When TbB (space group Cmcm, #63) is calculated with r²SCAN+rVV10, the E_exfol is 111.2 meV/Å^2.

When the V_Zn⁰ defect in Zn₃TeSe₂ (space group Cc, #9) (Zn-rich chemical potentials) is calculated with r²SCAN+rVV10, the formation enthalpy is 2.97 eV.

When the (10-1) surface of ScRhO3 (space group P21/c) is calculated with r2SCAN, the surface energy per unit area is 2.06 J/m^2.

When the (211) surface of Zr3Pd3Sb4 (space group I-43d) is calculated with r²SCAN+rVV10 (remark: may be polar), the surface energy per unit area is 1.44 J/m^2.

We ran r2SCAN on stannite Ag₂CdGeSe₄ (space group I4̄2m, #121) and found that its surface energy γ of the (001) face with its energetically favored termination is 0.226 J/m^2.

When LuPt₂B(0001) (space group P6₂22, #180) is calculated with r2SCAN, the surface energy per unit area is 1.91 J/m^2.

We ran r2SCAN on a neutral Mn vacancy in V3Mn4Al (space group Im-3m) (Mn-rich) and found that its formation enthalpy is 2.57 eV.

We ran r2SCAN on Zr₁₅InSi₁₆ (space group Cm, #8) and found that its V/N is 17.8 A^3/atom.

When MgHg3Se4 (space group P-43m) is calculated with r²SCANh, the calculated smallest valence-to-conduction band separation at the same k-point is 0.76 eV, the volumetric mass density is 6.87 g/cm³ and the signed distance to the hull of all other phases (positive above) is 11 meV/atom.

When ilmenite-type manganese metastannate (space group R3̄, #148) is calculated with r²SCANh, the formation energy per atom is -1.93 eV per atom.

When Ba₃Ag₃Cd₂(0 1 0) (space group Cmcm, #63) is calculated with r2SCAN, the surface energy per unit area is 0.39 J/m^2.

We ran r2SCAN on BaV3O8 (space group P21/m) and found that its formation energy of a surface O vacancy is 2.85 eV.

When Pd₇TlGe₂(0 0 1) (space group I4/mmm, #139) (slab: large) is calculated with learned potential, on a structure that it relaxed and DFT didn't, the hydrogen adsorption energy predicted by a machine-learning interatomic potential on a structure optimised by the potential rather than by DFT is -0.55 eV, the CO adsorption energy E_ads by machine-learned force field (MLFF-optimised geometry, not re-optimised with DFT) is -1.37 eV and the H adsorption energy minus CO adsorption energy from a machine-learned potential (geometry optimised with that potential, not DFT) is 0.83 eV.

When the (100) surface of Gd2HgS4 (space group Fd-3m) is calculated with r2SCAN, the surface energy per unit area is 0.52 J/m^2.

When L10 PdZn (space group P4/mmm) is calculated with r2SCAN, the net magnetic moment μ is 0.00 μ_B/atom.

When the V_N⁰ defect in Ti₂ZnN MAX phase (N-rich chemical potentials) is calculated with r2SCAN, the formation enthalpy is 5.03 eV.

When DyPaO₄ (space group P4/mmm, #123) is calculated with r2SCAN, the formation energy per atom is -4.04 eV per atom.

When Li₂Cr₃TiO₈ (space group R3̄m, #166) is calculated with r²SCAN+U, the shear modulus G is 78 GPa and the Young's modulus (Y) is 199 GPa.

We ran r²SCAN+rVV10 on NaLa₂Ag₃Te₈ (space group P4mm, #99) and found that its formation energy per atom is -0.85 eV per atom.

When YIrSi₃ (space group I4mm, #107) is calculated with r2SCAN, the shear modulus G is 66 GPa and the Young's modulus (Y) is 170 GPa.

When NaB3 (space group P4/mbm) is calculated with an optimally tuned hybrid, the calculated energy band gap is 2.00 eV.

We ran r2SCAN on MgS (space group F-43m) and found that its shear modulus G is 21 GPa and its Young's modulus (Y) is 57 GPa.

We ran PBEsol on NbW4Si10 (space group I4/mmm) (face: (1 1 0)) and found that its surface energy γ of the (110) face with its energetically favored termination is 2.43 J/m^2.

When Sr₂PdGe (space group Amm2, #38) is calculated with r2SCAN, the shear modulus G is 15 GPa and the Young's modulus (Y) is 40 GPa.

We ran r2SCAN on Ni₇O₈ (space group Fm3̄m, #225) and found that its maximum magnetic moment on an individual atom is 1.57 μ_B, its magnetization is 0.00 T and its FM stabilisation energy against the most favourable competing order is -168 meV per magnetic atom.

We ran r2SCAN on YSc₂N₃ (space group P3̄m1, #164) and found that its volumetric mass density is 4.91 g/cm³, its signed distance to the hull of all other phases (positive above) is 54 meV/atom and its E_coh is 6.48 eV per atom.

We ran r2SCAN on Gd₈BiAl₇O₂₄ (space group P1̄, #2) (remark: the magnetic order is undecided) and found that its net magnetic moment μ is 0.00 μ_B/atom.

We ran r²SCAN+rVV10 on Na2C2O4 (space group P21/c) and found that its bulk modulus B is 47 GPa.

We ran r2SCAN on L21 Ni₂VGa and found that its V/N is 11.8 A^3/atom. In experiments on it, the volume is 12.23 Å³/atom (diffraction).

We ran r2SCAN on SrCo2O4 (space group Pmmn) and found that its bulk modulus B is 157 GPa.

We ran r2SCAN on YSc3Ni4 (space group R-3m) and found that its net transport spin polarization along the majority-spin direction is 0.00 %, its min. plasma freq. over all directions is 4.42 eV, its maximum plasma frequency over all directions is 4.76 eV, its bulk resistivity times mean free path, ρ_0λ is 11.0 10⁻¹⁶ Ω m², its ρλ figure of merit along the optimum axis is 10.6 10⁻¹⁶ Ω m² and its highest ρλ among the transport axes is 11.8 10⁻¹⁶ Ω m².

We ran r2SCAN on the (10-11) surface of Y18AgCu5Si6S42 (space group R3) and found that its surface energy per unit area is 0.72 J/m^2.